Calculated properties

compound  symmetry  system  method  remark  result  experiment
GaAlTe3  Cc, no. 9  -  PET-OMat-S (machine-learned potential)  -  E_form -0.4 eV per atom  -
tritin tetroxide  Pbam, no. 55  neutral missing Sn atom (v_Sn) (6-fold site), Sn-rich case, periodic cell with 42 atoms  rev-vdW-DF2  doubtful: it includes the strain energy of another functional's geometry  ΔEf 4.5 eV  -
Ca2PtGe2  C2/m, no. 12  Pb replacing Ge (Pb_Ge) (4-fold site), sublattice concentration 1/12  DFT (r2SCAN)  -  ΔE_sub 0.6 eV  -
europium hydride chloride  P4/nmm, no. 129  -  DFT (r2SCAN)  -  theoretical widest DOS gap near the Fermi level EF 0.380 eV; theoretical HOMO-LUMO gap 0.380 eV  -
Sc5Te3  P-31m  -  optB88-vdW  -  D(E) averaged from about 0.4 eV below to about 0.4 eV above EF 0.919 states/eV per atom  -
CaZn3Ga  I4mm  (100) surface, 4.2 Å film  r2SCAN+rVV10  -  D(E) averaged from about 0.2 eV below to about 0.2 eV above EF 0.583 states/eV per atom  -
TiPtGa(11-20) slab  P63/mmc, no. 194  d_slab = 4.4 Å  PBEsol+DMFT  -  largest long-lived d-shell local moment in the paramagnetic state 0.270 μ_B; largest unscreened (instantaneous) d-shell local moment 1.628 μ_B; quasiparticle mass enhancement 1.199  -
GaAlBAs3  Cm, no. 8  -  DFT (PBEsol)  -  hole conductivity effective mass (directional harmonic mean) 0.172 m_e; G_VRH 54.77 GPa; Hill Young's modulus EH 135.5 GPa; Poisson's ratio (Hill) 0.237; empirical-model Hv 8.270 GPa  -
LiZnCl3  C2/m  sheet, 2 layers  HSE06+D3  -  electron affinity 2.8 eV  -
BaCaZnSe3  Cmcm, no. 63  neutral missing Ba atom (v_Ba), supercell size: 36 atoms, reference: pure elements  r2SCAN+D3(BJ)  -  ΔEf 7.5 eV  -
NiAs-type MgTe  P63/mmc  Rh substituting for Mg, 1 in 18  DFT (PBEsol)  -  net μ_spin per cell 0.998 μ_B; maximum spin magnetic moment on a single atom 0.506 μ_B  -
WAl12  Im-3, no. 204  -  DFT-LDA  -  D(E) averaged from about 0.4 eV below to about 0.4 eV above EF 0.330 states/eV per atom  -
Cu2NiAsS4  I-42m  Mg substituting for Ni, 1 in 4  DFT (PBEsol)  -  ΔE_sub -1.7 eV  -
Ga4AlBN4BiSb  Cm, no. 8  -  HISS  -  D(E) averaged from about 0.4 eV below to about 0.4 eV above EF 0.188 states/eV per atom  -
KB3S5  P1, no. 1  As replacing S (As_S) (site 2 of 5), sublattice concentration 1/20  DD-RSH-CAM  -  theoretical widest DOS gap near the Fermi level EF 2.668 eV; theoretical HOMO-LUMO gap 2.668 eV; net μ_spin per cell 1 μ_B; maximum spin magnetic moment on a single atom 0.389 μ_B  -
Fe4Pt  I4/m, no. 87  -  DFT (r2SCAN)  -  cell length a 6.595 Å; c 2.906 Å  -
Sc4SbTe3  Cmmm, no. 65  neutral missing Sc atom (v_Sc) (next to 1 Sb and 5 Te), supercell size: 32 atoms, reference: pure elements  DFT-LDA  doubtful: it includes the strain energy of another functional's geometry  ΔEf 0.8 eV  -
HfZr2S3Se3  R3, no. 146  freestanding sheet, thickness 1 layer  r2SCAN+D3(BJ)  doubtful  ionization potential 6.2 eV  -
Ca4Bi6O13  Pm, no. 6  Na replacing Ca (Na_Ca), sublattice concentration 1/8  r2SCAN+D4  -  net μ_spin per cell 1 μ_B; maximum spin magnetic moment on a single atom 0.221 μ_B  -
Ca2CoWO6  P21/c, no. 14  neutral missing O atom (v_O) (site 1 of 3), 40 atoms per supercell  hybrid DFT (HSE06)  doubtful: the run may have ended in a false, metastable or unconverged electronic or spin state  theoretical widest DOS gap near the Fermi level EF 1.258 eV; theoretical HOMO-LUMO gap 0.000 eV  -
Mg2Cu3Zn  P63/mmc  neutral Zn-on-Cu antisite, 36-atom cell, from the pure elements  DFT (r2SCAN)  -  ΔEf -0.2 eV  -
Mo2STe3  Pmm2, no. 25  -  r2SCAN+rVV10  -  cell length a 3.447 Å; cell parameter along the b axis 13.96 Å; c 5.969 Å  -
Ba4GeP  P4/mmm  -  AM05  -  D(E) averaged from about 0.4 eV below to about 0.4 eV above EF 0.619 states/eV per atom  -
V4Pd4Ag3Au  C2, no. 5  -  DFT (r2SCAN)  doubtful  magnetic moment 0.3 μB per atom  -
delafossite copper indium oxide  -  Ag replacing In (Ag_In), sublattice concentration 1/7  hybrid DFT (HSE06)  -  theoretical widest DOS gap near the Fermi level EF 1.171 eV; theoretical HOMO-LUMO gap 0.521 eV; net μ_spin per cell 2 μ_B; maximum spin magnetic moment on a single atom 0.536 μ_B  -
BaIn2Te4(101) slab  P4/nbm, no. 125  d_slab = 5.4 Å  r2SCAN+D4  -  theoretical Eg 1.9 eV  -
Ta5Rh  P4/mmm  (110) surface, 4.6 Å film  hybrid DFT (HSE06)  -  workfunction 4.5 eV  -
β-PtO2  Pnnm  -  DD-RSH-CAM  -  theoretical widest DOS gap near the Fermi level EF 2.162 eV; theoretical HOMO-LUMO gap 2.162 eV  PtO2 (P-3m1): band gap 1.3 eV (film, optical)
Hf5Co4Zn  P4/mmm  (110) surface, 8.9 Å film  hybrid DFT (HSE06)  -  D(E) averaged from about 0.2 eV below to about 0.2 eV above EF 0.396 states/eV per atom; spin polarization near the Fermi level 27.03 %; maximum spin magnetic moment on a single atom 1.688 μ_B  -
InAl3As2Sb2  Cm, no. 8  Hg replacing In (Hg_In), sublattice concentration 1/4  DFT (r2SCAN)  -  ΔE_sub 1.3 eV  -
MoCo3Al2  P4/mmm  (101) surface, 5.2 Å film  hybrid DFT (HSE06)  doubtful  workfunction 4.0 eV  -
MgLa2Au3Ga4  P-4m2, no. 115  neutral interstitial C atom (C_i), 30 atoms per supercell  DFT (r2SCAN)  -  D(E) averaged from about 0.4 eV below to about 0.4 eV above EF 0.411 states/eV per atom  -